Calculated properties

Formula, Symmetry, System, Functional, Remark, Result, experiment
Al3PAsSb, P3m1, -, PET-MAD-S 1.6 (machine-learned potential), without LO-TO splitting, highest Γ-point phonon frequency 438 cm-1, -
Sc2HfO, Cmmm, -, SevenNet-0 (machine-learned potential), -, G_VRH 26.22 GPa; Hill Young's modulus EH 73.71 GPa; isotropic Poisson ratio (VRH) 0.405; polycrystalline longitudinal sound velocity 4.976 km/s; polycrystalline transverse sound velocity 1.985 km/s; ΘD (elastic) 256.7 K, -
cubic Ag₄ScMg, F4̄3m, -, PBEsol, -, V/N 19 Å³ per atom, -
tetragonal Ga₂MgTe₄, I4̄, -, PBEsol, -, compression modulus 29 GPa, -
α-PdTi, -, -, EAM (force field), -, V/N 17 Å³ per atom, PdTi (Pm-3m): volume 16.08 Å³/atom (diffraction)
monoclinic VTa₃, P2/m, -, WC, -, density of electronic states g(E) within roughly 0.2 eV on either side of the Fermi level 1.519 states/eV per atom; Fermi velocity averaged over the Fermi surface 3.593 10⁵ m/s, -
Cd4Hg2S3TeSe2, Cm, -1.2% biaxial strain in the (001) plane, Stillinger-Weber (force field), -, lowest optical phonon frequency at Γ (imaginary shown as negative) 52.33 cm-1, -
monoclinic TaTi₃Se₆Te₂, P2/m, -, rVV10, -, ΔEf -0.9 eV/atom, -
monoclinic VTi₃C₂Si₂, Pm, -, HSEsol+SOC, -, density of electronic states g(E) within roughly 0.2 eV on either side of the Fermi level 0.361 states/eV per atom, -
tetragonal GaCd₂CuTe₄, I4̄2m, -, B3LYP, -, computed energy band gap 1.3 eV, -
cubic InVF₃, Pm3̄m, -3% biaxial strain in the (111) plane, r2SCAN, -, ω_max(Γ) of the simulation cell 508.8 cm-1; largest local magnetic moment (spin contribution) 2.394 μ_B; E_strain 6.394 meV atom⁻¹; ⟨σ∥⟩ (tension positive) -2.399 GPa, -
beta-cristobalite SiO2, I-42d, +1% uniaxial strain along [110], mBEEF, -, E_strain 0.096 meV atom⁻¹; uniaxial stress σ (positive in tension) 0.574 GPa, -
tetragonal BiLaO₂I₂, P4mm, -, PET-OMAD-S (machine-learned potential), -, V/N 26 Å³ per atom, -
tetragonal Ga₅SbAs₄, I4̄m2, -, PET-MAD-S 1.6 (machine-learned potential), -, ΔEf -0.4 eV/atom, -
3R-tantalum disulfide, R3m, -1% uniaxial strain along [0001], LDA, -, V/N 18 Å³ per atom, unstrained TaS2 (Fmm2): volume 35.06 Å³/atom (diffraction)
Hf4CN3, Pmmm, -, PET-OMAD-S (machine-learned potential), -, V/N 12 Å³ per atom, -
trigonal Ga₄P₂AsSb, P3m1, -, PBEsol, without LO-TO splitting, highest Γ-point phonon frequency 354 cm-1, -
Zr2As, P-62m, -, LAK, -, density of electronic states g(E) within roughly 0.2 eV on either side of the Fermi level 0.795 states/eV per atom, -
Hf2Mn3Fe, R-3m, -, PBEsol, -, density of electronic states g(E) within roughly 0.2 eV on either side of the Fermi level 0.942 states/eV per atom; spin polarization near the Fermi level 9.51 %; G_VRH 75.66 GPa; Hill Young's modulus EH 202.4 GPa; elastic stiffness coefficient c11 293.6 GPa; elastic stiffness coefficient c12 166.0 GPa, -
MoW3O6, R3, -, HSE06, -, G_VRH 199.1 GPa; Hill Young's modulus EH 495.9 GPa; ω_max(Γ) of the simulation cell 754.5 cm-1; ΔH_mix relative to Mo₂O₃ (R3̄c) and W₂O₃ (R3̄c) -9.547 meV atom⁻¹; isotropic Poisson ratio (VRH) 0.245; polycrystalline longitudinal sound velocity 7.046 km/s, -
orthorhombic Al₅AsSb₄, Imm2, at 0.5 GPa, r2SCAN, -, "lowest optical phonon frequency at Γ (imaginary shown as negative) 58.80 cm-1; lattice thermal conductivity at room temperature, averaged over x, y and z 37.22 W m-1 K-1; Tr(κL)/3 at room temperature with zero isotopic mass variance 38.19 W m-1 K-1", -
orthorhombic yttrium disilicide, Fddd, -, r2SCAN, -, a-axis length 5.631 angstrom; lattice parameter b 5.633 angstrom; unit-cell parameter c 14.50 angstrom; ρ 4.190 g/cm^3; avg. NN distance rNN 2.581 angstrom; mean bond length at the Si site for 3-fold coordination 2.359 angstrom, YSi2 (phase not stated): density 4.35 g/cm³ (pycnometry)
cubic ZnAu₂Hf, Fm3̄m, -, PBEsol, -, computed energy band gap 0.0 eV, -
monoclinic PtZrS₂Se₂, Pm, -, r2SCAN+D3(BJ), doubtful: the cell and its end members may not have kept one structure, ΔH_mix relative to PtSSe (P3m1) and ZrSSe (P3m1) 79.07 meV atom⁻¹, -